Calculated properties

compound  symmetry  system  observed  theory  remark  result
KI  #63  -  KI (Fm-3m): volume 43.78 Å³/atom (diffraction)  LDA  -  volume 36.3 A^3/atom
spinel MgGa2O4  -  -  -  PBEsol  doubtful: it includes the strain energy of another functional's geometry  formation energy from the elements -2.24 eV per atom
TiMoSeS  #156  uniaxial strain ∥ [11-20]: +0.75%  -  PBEsol  -  mean transverse normal strain -0.209 %
NbC  #225  at the lattice parameters of VC  unstrained NbC (NaCl type, Fm-3m): Debye temperature 761 K (calorimetric); unstrained NbC (cubic, Fm-3m): Poisson's ratio 0.22 (293 K)  PBEsol  -  single-crystal elastic constant C44 234.4 GPa; VRH Poisson's ratio 0.289; longitudinal wave velocity of the polycrystalline aggregate 11.21 km/s; polycrystalline shear wave velocity 6.102 km/s; θ_D^el 983.9 K
Pb2SbF  #123  -  -  PBEsol  -  single-crystal elastic constant C13 29.64 GPa; single-crystal elastic constant C33 55.78 GPa; single-crystal elastic constant C44 25.53 GPa; VRH Poisson's ratio 0.305; longitudinal wave velocity of the polycrystalline aggregate 3.011 km/s; polycrystalline shear wave velocity 1.595 km/s
LuYFe4  #216  -  -  PBE  -  density of states within about 0.2 eV of the Fermi energy 0.976 states/eV per atom; near-E_F spin polarization -2.20 %; largest on-site spin moment 1.877 μB
KAuO2  #164  -  -  PBEsol  -  density of states within about 0.2 eV of the Fermi energy 0.488 states/eV per atom; Fermi-surface average of v_F 2.663 10⁵ m/s
TiSn3Te8  #166  -  -  r2SCAN  -  formation energy from the elements -0.28 eV per atom
Sn3SiO8  Pmmm  -2% biaxial strain in the (010) plane  -  HSEsol  -  calculated band gap 2.90 eV
Mg6S3SeTe2  P3m1  -  -  PW91  -  volume 27.6 A^3/atom
ordered Hf0.5Zr0.5O2  #115  +4.5% shear deformation between [001] and [110]  -  HSE06@PBE  -  calculated band gap 6.33 eV
Al4GaP4Sb  Cm  -  -  PET-OMAD-S (machine-learned potential)  -  volume 21.8 A^3/atom
NbMoTe4  #11  -  -  rVV10  -  mass density 7.136 g/cm^3; ⟨d_NN⟩ 2.810 Å; unit-cell edge length a 6.639 Å; b 3.585 Å; cell length c 13.69 Å; cell angle beta (conventional cell) 93.16 deg
TaSi7C8  #156  -  -  GFN1-xTB (tight binding)  -  density of states within about 0.4 eV of the Fermi energy 0.167 states/eV per atom
Co4MgGe  #187  -  -  SevenNet-l3i5 (machine-learned potential)  -  bulk modulus 148 GPa
LiBi  P4/mmm  -  -  PW91  doubtful  density of states within about 0.2 eV of the Fermi energy 0.339 states/eV per atom